Formula & Symmetry & Case & Theory & Result & measured \\
\hline
MgMnGe & P4/nmm & - & GGA-PBE & lattice constant a 3.884 Å; lattice constant c 6.511 Å & a = 3.963, c = 6.55 Å (diffraction) \\
LaY3O6 & #8 & - & GGA-PBEsol & shortest distance between two atoms 2.170 Å & - \\
VHf2NbC4 & #47 & point defect N_{C} (next to 4 Hf and 2 V), 6.25% N doping & GGA-PBEsol & density of states within about 0.4 eV of the Fermi level 0.342 states/eV per atom & - \\
alpha-niobium subcarbide (100) surface & #62 & 21.7 Å thick film & GGA-PBE & density of states within about 0.2 eV of the Fermi level 0.485 states/eV per atom & - \\